Computed values

orthorhombic Cl3HRb4 [Cmmm], at 8 GPa by M11 → calculated bandgap 9.54 eV
tetragonal tin monocarbide [P42/mnm], +1% uniaxial strain along [001], other dimensions held by r2SCANh → calculated bandgap 1.70 eV
rhombohedral GaIn2N5Y2 [R-3m] by DD-PBE0+SOC → calculated bandgap 1.99 eV
tetragonal ordered Sn0.5Ge0.5P [I-42d] by rev-vdW-DF2 → calculated bandgap 0.00 eV
orthorhombic sodium tetrachlorozincate [Cmmm] by HSE06 → calculated bandgap 5.71 eV
rhombohedral ordered AlAs0.5Sb0.5 [R3m], +1% uniaxial strain along [11-20] by HSE06 → calculated bandgap 1.07 eV
tetragonal BaMgPd2Zn [I-4m2] by HSE06 → calculated bandgap 0.00 eV
orthorhombic Al2GaN3 [C222] by TASK → calculated bandgap 4.62 eV; vs expt.: Al2GaN3 (alloy, P63mc): band gap 4.87 eV (film, optical transmittance and reflectance)
Zr2TiGeO8 [C222] by GW (G0W0@r2SCAN) → calculated bandgap 4.83 eV
orthorhombic ordered Cd0.5Mg0.5S [Pmn21] by r2SCANh → calculated bandgap 3.07 eV
alpha-NaFeO2-type HfN2Sr [R-3m], +2% biaxial strain in the (0001) plane by LDA → calculated bandgap 0.20 eV
monoclinic As2AuGe [C2/m], at 5 GPa by HSE06 → calculated bandgap 0.00 eV
rhombohedral As3Ga2In2P [R3m], at 2 GPa by HSEsol → calculated bandgap 0.63 eV
Zr4CN [Cmmm], -1% biaxial strain in the (010) plane by HSE06 → calculated bandgap 0.00 eV
2H-zinc monoselenide, -1.5% biaxial strain in the (10-10) plane by r2SCAN → calculated bandgap 1.96 eV; vs expt.: unstrained ZnSe (wurtzite, P63mc): band gap 2.8 eV (0 K, direct)
SnGe5 [Imm2] by HSEsol (remark: doubtful) → calculated bandgap 0.38 eV
rhombohedral CaCsN3O6 [R3] by r2SCAN → calculated bandgap 3.12 eV
rhombohedral GaInN4Sc2 [R3m] by r2SCAN+D3(BJ) → calculated bandgap 1.42 eV
rhombohedral As4GaIn4P [R3m] by HISS → calculated bandgap 0.94 eV
trigonal cadmium dibromide [P3m1] by DD-RSH-CAM → calculated bandgap 5.29 eV; vs expt.: CdBr2 (R-3m): band gap 4.47 eV
tetragonal Ga2MgO6Si [I4/m] by WC → calculated bandgap 0.63 eV
IrCo2Ga3 [P4/mmm] by HSE06 → calculated bandgap 0.00 eV
Rb2CsKAg4Se4 [C2/m] by HSE06 → calculated bandgap 1.05 eV
Hg3ZnSeSTe2 [Amm2] by HSE06 → calculated bandgap 0.33 eV